DFT results

RbVCl<sub>3</sub> (space group P6<sub>3</sub>/mmc) by DFT-LDA → cell volume per atom 22.3 Å³ per atom [measured: volume 25.77 Å³/atom (diffraction)]
Pt<sub>3</sub>ZnO<sub>6</sub> (space group Cmmm), +1% uniaxial deformation along [100] by HSE06@PBE → computed band gap 1.22 eV